DFT results

BaAgBi (P63/mmc, #194)
functional: DFT (PBE)
volume: 34.1 A^3/atom
lab value: volume 32.39 Å³/atom (diffraction)

W3MoB2 (Cmmm), no spin
functional: DFT (r2SCAN)
G: 171 GPa
Young modulus: 438 GPa

Rb2MgFeF6 (I4/mmm, #139)
functional: DFT (r2SCAN)
highest magnetic moment on any atom: 3.43 μB
net magnetization: 0.00 T
energy of the lowest non-ferromagnetic order relative to the ferromagnetic state: -1 meV per magnetic atom

Sr2FeH6 (Fm-3m, #225), start: r²SCAN
functional: G0W0 from r2SCAN
minimum direct gap minus fundamental gap from G0W0 on top of r2SCAN: 0.04 eV

LiTlS2 (I-42d)
functional: r2SCANh
net magnetization: 0.00 μB per atom

SrMnFe4O8 (P-31m, #162)
functional: r2SCAN+U
ΔEf: -1.94 eV atom⁻¹

NaRuWO6 (R3, #146)
functional: r2SCAN+rVV10
crystal density: 6.30 g/cc
energy above the convex hull of competing phases: 52 meV atom⁻¹
E_coh: 5.50 eV atom⁻¹
total density of states (TDOS) at EF: 0.12 per eV per atom

Sr2Fe2O5 (Pnma, #62)
functional: r2SCAN+U
highest magnetic moment on any atom: 3.90 μB
net magnetization: 0.00 T
energy of the lowest non-ferromagnetic order relative to the ferromagnetic state: -239 meV per magnetic atom
lab value: ordered moment 4.5 μB (for Fe, 77 K)

K2Cr4O13 (C2), gap: HSE06, wavelength: 589, thickness: 500
functional: an independent-particle absorption spectrum (r2SCAN, shifted to HSE06's gap)
V-number: 14.5

cesium orthoborate (C2, #5), NSP calculation
functional: DFT (PBE)
ΔEf: -1.83 eV atom⁻¹

NiPtF6 (Fdd2, #43)
functional: DFT (PBE)
crystal density: 4.83 g/cc
energy above the convex hull of competing phases: 31 meV atom⁻¹
E_coh: 3.63 eV atom⁻¹
lab value: NiPtF6 (LiSbF6 type, R-3): density 6.35 g/cm³ (powder)

LaBiNi2O6 (C2/m, #12)
functional: r2SCAN+rVV10
highest magnetic moment on any atom: 1.63 μB
net magnetization: 0.00 T
energy of the lowest non-ferromagnetic order relative to the ferromagnetic state: -2 meV per magnetic atom

CaY2S4 (Pnma)
functional: r2SCANh
volume: 23.7 A^3/atom

Tl2HfBr6 (P21/c), no spin
functional: DFT (PBE)
crystal density: 5.29 g/cc
E_coh: 3.31 eV atom⁻¹

claudetite (As2O3) (P21/c)
functional: r2SCAN+D4
crystal density: 4.23 g/cc
energy above the convex hull of competing phases: -124 meV atom⁻¹
lab value: density 4020 kg/m³ (monoclinic (claudetite II))

ThTaN3 (R-3c, #167)
functional: DFT (r2SCAN)
net magnetization: 0.00 μB per atom

GaNbBr8 (Pmmn, #59)
functional: hybrid DFT (HSE06)
calculated minimum direct energy gap: 2.41 eV

γ-cesium tin tribromide
functional: DFT (PBE)
ΔEf: -1.25 eV atom⁻¹

1T-vanadium dichloride
functional: r2SCAN+U+rVV10
crystal density: 3.13 g/cc
energy above the convex hull of competing phases: -226 meV atom⁻¹
lab value: density 3.09 g/cm³ (hexagonal)

zinc-blende ZnS (F-43m)
functional: DFT (r2SCAN)
net magnetization: 0.00 μB per atom

Ce2ScSi2 (P4/mbm, #127)
functional: DFT (PBE)
highest magnetic moment on any atom: 0.51 μB
net magnetization: 0.14 T
spin polarization ratio at the Fermi energy (absolute value): 59 %
energy of the lowest non-ferromagnetic order relative to the ferromagnetic state: 6 meV per magnetic atom

SrNiO2 (Cmcm, #63)
functional: r2SCAN+U
ΔEf: -2.01 eV atom⁻¹

Ni3O4 (Cmmm, #65)
functional: PBE+U
crystal density: 5.46 g/cc

Li7Pr2C (C2/m, #12)
functional: r2SCAN+rVV10
crystal density: 2.52 g/cc
energy above the convex hull of competing phases: 15 meV atom⁻¹
total density of states (TDOS) at EF: 0.54 per eV per atom